1. WBrCl2 (space group Cmcm): r2SCAN+U+rVV10 energy of formation -0.9 eV per atom
2. LiMnF4 (space group P21/c): PBE calculated least direct gap 1.57 eV
3. MgIr5Al2B2 (space group Cmmm): r2SCAN density 13.41 g/cm³, energy above competing phases 86 meV/atom, cohesive energy 6.30 eV/atom, states at Fermi level 0.18 per eV per atom
4. vacancy-ordered double perovskite Rb2TeCl6 (space group Fm-3m): r2SCAN+rVV10 volume 29 Å³ per atom [experiment: volume 29.77 Å³/atom (diffraction)]
5. high cristobalite (silica): HSE06 calculated band gap 7.2 eV [experiment: SiO2 (amorphous, fused silica): band gap 9.0 eV (298 K)]
6. copper(I) bromide (space group P4/nmm): r2SCAN volume 23 Å³ per atom [experiment: CuBr (F-43m): volume 23.03 Å³/atom (diffraction)]
7. Cs2CaSn4 (space group C2/c): a learned potential, which relaxed it where DFT didn't volume, as a learned potential alone relaxes it 41.03 Å³ per atom, formation energy, as a learned potential alone relaxes it -0.378 eV per atom, energy above rivals, as a learned potential alone relaxes it 66 meV per atom
8. ordered Sr0.5Ca0.5SiP2 (space group I-4): r2SCAN+rVV10 density 2.90 g/cm³, cohesive energy 4.31 eV/atom